Crystal; Space group; experimental value; Functional; Remark; Atomic volume [Å^3/atom]
InGa2Al3P6; Cm; -; PBE+D4; -; 21
Cu (copper); -; volume = 11.49 Å³/atom (180 K, diffraction); MEAM (force field); -; 12
Al2AsBi; P3m1; -; DFT-PBE; -; 28
Sr2ScNbO6; P4/mmm; -; DFT-PBE; -; 14
Re (rhenium); P63/mmc; -; DFT-PBEsol; -; 15
TiVW2N2; Imm2; -; DFT-PBE; -; 12
hcp iron; P63/mmc; Fe (Im-3m): volume = 11.70 Å³/atom (8 K, diffraction); DFT-PBE; doubtful; 10
Ta3TiZn2Si2; Fmm2; -; DFT-PBEsol; -; 15
Cs4SnPb3I12; Pm; -; PET-OMat-S (machine-learned potential); -; 48
cubic vanadium monoxide; -; volume = 8.57 Å³/atom (diffraction); PBEsol+U; -; 9
CaSn3Se2S2; P4/mmm; -; MACE-MPA-0+D3(BJ) (machine-learned potential); -; 25
Ga7As2P2Sb3; P1; -; DFT-PBE; -; 25
Ta3W5; Pmmm; -; DFT (LDA); -; 16
O1-nickel dioxide; -; -; PBE+D3(BJ); -; 10
NbWO4; Cmmm; -; DFT-PBEsol; -; 11
GaHfP2F; Amm2; -; PET-MAD-S 1.6+D3(BJ) (machine-learned potential); -; 19